compound, space group, case, measured, functional, remark, result
β-zirconium nitride iodide, -, "free-standing 2D crystal, layer count 2", -, optB88-vdW, -, electron affinity 4.70 eV
half-Heusler LuNiSb, "F-43m, cubic", "(1 1 0) surface plane, film thickness 10.9 Å", -, optB88-vdW, doubtful: it includes the strain energy of another functional's geometry, surface energy 1.44 J/m²
cobalt (Co), "Fm-3m, cubic", -, "volume = 11.13 Å³/atom (291 K, diffraction)", MEAM (force field), -, volume 11.1 Å³ per atom
hafnium oxide (HfO2), "P42/nmc, tetragonal", at a (001) biaxial strain of -3%, unstrained HfO2 (phase not stated): band gap = 5.68 eV, hybrid DFT (HSE06), -, calculated widest gap near the Fermi level 6.375 eV; calculated gap between filled and empty levels 6.375 eV
MoS2Se2W, "P3m1, trigonal", "neutral sulfur on the molybdenum site (S_Mo), 24 atoms per supercell", -, r²SCAN+rVV10, "doubtful: the moment doesn't fit the electron count, so bands are partly filled on this k-mesh", net spin moment of the cell 0.562 μB; largest spin moment on one atom 0.090 μB
Li2TaNbO6, R3, "W substituting for Nb, 1 in 4", -, DFT (PBEsol), doubtful, net spin moment of the cell 0.332 μB; largest spin moment on one atom 0.164 μB
MoSeTe, "P3m1, trigonal", -, -, DFT (LDA), doubtful: the gap is so narrow that the bands may be crossed or inverted, calculated smallest direct gap 0.815 eV
Br12Ir2MnTi, "C2, monoclinic", -, -, rev-vdW-DF2, -, volume 27.1 Å³ per atom
Al3Ga4Sb7, "R3m, rhombohedral", -, -, DFT (PBEsol), doubtful: it relaxed to a cell whose proportions differ from the given one's by over 8%, calculated widest gap near the Fermi level 0.343 eV; calculated gap between filled and empty levels 0.343 eV
B4 zinc oxide, -, "(10-10) surface plane, film thickness 5.7 Å", electron affinity = 4.6 eV ((10-10) face), HSE06@PBE, -, electron affinity 4.44 eV
Ag2BaS4Ti, "I222, orthorhombic", "neutral vacancy on the titanium sublattice (V_Ti), 32 atoms per supercell", -, DFT (PBEsol), -, calculated gap between filled and empty levels 0.145 eV
ferroelectric lithium tantalate, "R3c, rhombohedral", "neutral tantalum on the lithium site (Ta_Li), relative to the pure elements, supercell of 40 atoms", -, DFT (PBEsol), -, formation energy 3.79 eV